Calculated properties

Formula, Space group, Case, Theory, Remark, Formation energy [eV/atom], expt.
CdGa2Te4, P-42m, -, HSE, doubtful: it includes the strain energy of another functional's geometry, -0.5, -
TiMnIrSn, F-43m, -, MACE-MPA-0 (machine-learned potential), -, -0.4, -
trigonal SrPb2Te3, "P-3m1, no. 164", -, PET-OMat-S (machine-learned potential), -, -0.8, -
tetragonal W3GeSi5, "I4mm, no. 107", -, HSE, doubtful: it includes the strain energy of another functional's geometry, -0.3, -
VPt3, P63/mmc, spins ferromagnetic, WC, doubtful: it includes the strain energy of another functional's geometry, -0.5, "VPt3 (I4/mmm): formation enthalpy = -110 kJ/mol, or -0.284 eV/atom (direct synthesis calorimetry at 1473 K)"
monoclinic Cu2GeS3, "Cm, no. 8", Cm ordered phase, HSE, doubtful: it includes the strain energy of another functional's geometry, -0.3, "Cu2GeS3 (Cc): formation enthalpy = -226 kJ/mol (298 K, EMF)"
CdHg2ZnTe4, R3m, -, GGA-PBEsol, -, -0.1, -
rhombohedral InGa6N7, "R3, no. 146", -, HSE, -, -0.4, -